Computed values

AlLiCs2Cl6 [Fm-3m, #225]
functional: DFT (PBEsol)
formation energy: -1.9 eV/atom

cristobalite-type BPO4
functional: PET-OMAD-S (machine-learned potential)
volume: 11 Å³/atom
experimental value: volume 10.38 Å³/atom (diffraction)

Zn2PtZr [Cmcm, #63]
functional: DFT (PBEsol)
remark: without LO-TO splitting
highest zone-center phonon frequency: 234 cm-1

Mo3Te2SSe3 [Cm, #8]
functional: r2SCAN+rVV10
volume: 22 Å³/atom

Zr2BiNaO6 [R3, #146]
functional: DFT (PBEsol)
bulk modulus: 115 GPa

Zn3AuPt2 [P4/mmm, #123]
functional: MACE-MPA-0 (machine-learned potential)
shear modulus (Hill average): 45.62 GPa
Young's modulus (Hill average): 124.0 GPa
elastic constant C11: 216.1 GPa
elastic constant C12: 103.9 GPa
elastic constant C13: 127.5 GPa
elastic constant C33: 175.1 GPa

RbGeAs [P3m1, #156]
functional: PET-OMat-S (machine-learned potential)
volume: 30 Å³/atom

Al2Pt2La [P4/mmm, #123], in the LaPt2Zn2 lattice
functional: r2SCAN meta-GGA
resistivity times mean free path, ρλ (along c): 22.18 10⁻¹⁶ Ω m²